According to DFT (r2SCAN), CuNbS3 (Pnma) has a calculated smallest valence-to-conduction band separation at the same k-point of 0.54 eV. At the DFT (r2SCAN) level, CoNi2 (Immm) shows a ΔHf of -0.01 eV per atom. At the hybrid DFT (HSE06) level, rhombohedral beta-CuSCN shows a calculated energy gap of 3.40 eV. Experimentally, it has an optical gap of 3.6 eV (β, p-type, absorption edge at 345 nm, diffuse reflectance). According to DFT (PBEsol), HfGaGe (Cmcm) has a shear modulus of 75 GPa and an E-modulus of 185 GPa. At the DFT (r2SCAN) level, Pd₂Cu₅Hg₂(010) (Cmmm, No. 65) shows a work function Φ of 4.24 eV. According to DFT (r2SCAN), YZrNbO₆ (P2/c, No. 13) has a ΔHf of -3.53 eV per atom. At the DFT (r2SCAN) level, KTb₃Ni₈As₈ (P4/mmm, No. 123) shows a ΔHf of -0.73 eV per atom. At the r²SCAN+rVV10 level, Ba₂ThSb₂O(001) (Immm, No. 71) shows a surface formation energy of 0.40 J/m^2. According to DFT (r2SCAN), BaSiO₃ (R-3m, No. 166) has a crystal density of 5.98 g/cc, an energy relative to the most stable decomposition products of 256 meV per atom and a cohesion energy of 6.03 eV per atom. In the lab, BaSiO3 (P212121) shows a density of 4.4 g/cm³. According to r²SCAN, against HSE06's band edges, Hᵢ in antiperovskite Mg₃AsN has an EC − ED of 0.98 eV, an acceptor level above the VBM of 1.32 eV, a min(ET − EV, EC − ET) for the deepest defect level of 0.98 eV and a ΔE_form(H_i, q = +1) at the VBM of 0.96 eV. At the DFT (r2SCAN) level, NaSr₂Co₈Be₆Si₂ (P4/mmm, No. 123) shows a crystal density of 4.72 g/cc, an energy relative to the most stable decomposition products of 115 meV per atom, a cohesion energy of 4.13 eV per atom and a DOS at the Fermi level of 0.53 per eV per atom. According to r²SCAN+rVV10, ordered In₀.₈Al₀.₂As(11-20) (R3m, No. 160) has a surface formation energy of 0.71 J/m^2. At the hybrid DFT (HSE06) level, PbMg₂O₄ (Fd-3m, No. 227) shows a calculated smallest valence-to-conduction band separation at the same k-point of 2.12 eV. According to DFT (r2SCAN), Bi₁₆HgZr₁₅O₅₆ (P1, No. 1) has a volume per atom of 14.9 A^3/atom. According to DFT (r2SCAN), La₃YSi₄O₁₃ (P-1, No. 2) has a magnetic moment of 0.00 Bohr magnetons per atom. At the hybrid DFT (HSE06) level, Ti3WP2O12 (R-3c) shows a ΔHf of -2.36 eV per atom. At the DFT (r2SCAN) level, TlAlO₂ (R32, No. 155) shows a ΔHf of -2.33 eV per atom. According to r²SCAN+rVV10, RbCuWTe₄ (I-4, No. 82) has a crystal density of 6.05 g/cc and a cohesion energy of 3.65 eV per atom. At the DFT (r2SCAN) level, Ta₃AuC₂(0001) (P-3m1, No. 164) shows a work function Φ of 5.01 eV. At the DFT (r2SCAN) level, the (130) surface of Ta3SiC (Cmcm) shows a surface formation energy of 1.89 J/m^2. At the the study of doping limits (r²SCAN, against HSE06's band edges) level, Hf2(CN2)N2 (P-3m1) shows a p-type doping limit above the VBM of 0.70 eV and an EC − EF at the n-type doping limit of 0.56 eV. According to DFT (r2SCAN), Th3P4-type Hf₃N₄ has a shear modulus of 117 GPa and an E-modulus of 297 GPa. According to DFT (r2SCAN), cubic perovskite BaNbO₃ (Pm-3m, No. 221) has a ΔHf of -3.12 eV per atom. At the DFT (r2SCAN) level, Al₃UMo₄O₂₀ (P-1, No. 2) shows a crystal density of 4.04 g/cc, an energy relative to the most stable decomposition products of 117 meV per atom and a cohesion energy of 5.85 eV per atom. According to RPBE, Mn₄FeGa₃(201) (P4/mmm, No. 123) (slab: large) has a H adsorption energy (RPBE) of -0.81 eV, a N adsorption energy (RPBE) of -0.89 eV and a RPBE adsorption energy of H relative to that of N of 0.08 eV. At the an estimate of Ce³⁺'s light (r²SCAN+U ΔSCF and a learned potential's force constants) level, Rb2GdYO4 (P2/m) shows a Ce(III) luminescence Stokes shift (est.) of 0.30 eV and an estimated bandwidth of each component of the Ce³⁺ emission doublet at 300 K of 237 meV. At the DFT (r2SCAN) level, GeV₂O₄ (Fd-3m, No. 227) shows a largest site-resolved magnetic moment of 2.07 μB, a magnetic polarization J of 0.00 T and an energy gain of the FM state over the most stable alternative spin configuration of -338.9 meV per magnetic atom. At the r²SCAN+U, scaled to measurement level, Li₂CaGeO₄ (I-42m, No. 121) shows a r2SCAN+U-derived photon energy of Mn(II) emission of 2.29 eV. According to the study of doping limits (r²SCAN, against HSE06's band edges), Cu₄Hf₃O₈ (R-3m, No. 166) has a p-type doping limit above the VBM of 1.07 eV and an EC − EF at the n-type doping limit of 2.43 eV. According to hybrid DFT (HSE06), Al4GeO8 (C2/m) has a calculated energy gap of 5.99 eV. At the DFT (r2SCAN) level, LiTaB₃ (P6/mmm, No. 191) shows a volume per atom of 10.5 A^3/atom. At the DFT (r2SCAN) level, the (111) surface of Pd2TiIn (Fm-3m) shows a surface formation energy of 1.61 J/m^2.